| Crystal | Space group | Case | measured | Functional | Remark | Result |
|---|---|---|---|---|---|---|
| Zn2MgAs2 | P-3m1 | in the MgZn2P2 lattice | - | GW (G₀W₀@HSE06) | - | calculated direct band gap 2.099 eV |
| InKO2 | R-3m | - | - | SCAN+rVV10 | - | calculated direct band gap 2.929 eV |
| 2H-WS2 | P63/mmc | +2% biaxial strain in the (0001) plane, other dimensions held | unstrained WS2 (P63/mmc): smallest direct gap 2.0 eV (300 K, A exciton transition energy, exciton binding not added) | r2SCAN+D3(BJ) | - | calculated direct band gap 1.645 eV |
| W4SeTe7 | Cm | - | - | optB88-vdW | - | calculated direct band gap 0.899 eV |
| LaLiTe2 | P3m1 | in the LiYTe2 lattice | - | DD-r2SCANH | - | calculated direct band gap 2.425 eV |
| CuK5Sb2 | R-3m | - | - | DFT-HSE06 | - | calculated direct band gap 1.559 eV |
| silica | C2 | biaxially strained by -2.4% in the (010) plane | unstrained SiO2 (P42/mnm): optical gap 8.75 eV (single crystal, 290 K, optical absorption threshold) | evGW0@r2SCAN | - | calculated direct band gap 9.306 eV |
| TaMnIrAl | F-43m | +1.5% uniaxial strain along [111] | - | r2SCAN50 | - | calculated direct band gap 3.938 eV; E_strain 4.523 meV atom⁻¹; uniaxial stress σ (positive in tension) 7.045 GPa |
| ZnCdMgO3 | Cm | - | - | HSEsol | - | calculated direct band gap 2.291 eV |
| AuScSi | F-43m | - | - | DFT-HSE06 | - | calculated direct band gap 1.972 eV |
| CdMgSeTe | R3m | pressurized to 4 GPa | - | DFT-HSE06 | - | calculated direct band gap 1.957 eV |
| EuMnSbF | Pmmn | at 1.5 GPa | - | DFT-HSE06 | - | calculated direct band gap 1.169 eV; largest atomic spin magnetic moment 6.699 μB |
| half-Heusler PtTiGe | F-43m | biaxially strained by -1.6% in the (001) plane | - | AM05 | - | calculated direct band gap 1.764 eV |
| Zr3Ca2O8 | C2/m | - | - | r2SCAN+D3(BJ)-ATM | - | calculated direct band gap 4.461 eV |
| MgCa4Te5 | Immm | - | - | DFT-HSE06 | - | calculated direct band gap 2.656 eV |
| Sc2CS | R3m | biaxially strained by -1% in the (0001) plane | - | DFT (LDA) | doubtful: the gap is so narrow that the bands may be crossed or inverted | calculated direct band gap 0.419 eV |
| Sr2Li2HfSe5 | C2/m | -1% biaxial strain in the (001) plane | - | DFT-HSE06 | - | calculated direct band gap 1.848 eV; E_strain 1.474 meV atom⁻¹; ⟨σ∥⟩ (tension positive) -0.976 GPa |
| Ag2ZnSiO4 | Pc | +1% uniaxial strain along [001] | - | rVV10 | - | calculated direct band gap 0.598 eV |
| CaS | R3m | - | CaS (NaCl structure, Fm-3m): smallest direct gap 5.34 eV (2 K, at X) | sX-LDA | - | calculated direct band gap 3.856 eV |
| YK2O6I | Fm-3m | biaxially strained by +2% in the (001) plane | - | TASK | - | calculated direct band gap 3.390 eV |
| ilmenite zinc metastannate | - | +3.6% strain applied along the [0001] axis | unstrained ZnSnO3 (R-3): band gap 3.7 eV (powder, optical absorption) | HISS | - | calculated direct band gap 4.624 eV; E_strain 8.862 meV atom⁻¹; uniaxial stress σ (positive in tension) 6.984 GPa |
| strontium gallate | C2 | - | - | DFT-PBEsol | - | calculated direct band gap 2.942 eV |
| Al3InAs4 | Pmm2 | - | - | DFT (LDA) | - | calculated direct band gap 1.018 eV |
| In2ScN3 | P-3m1 | - | - | PBE0 | - | calculated direct band gap 2.892 eV |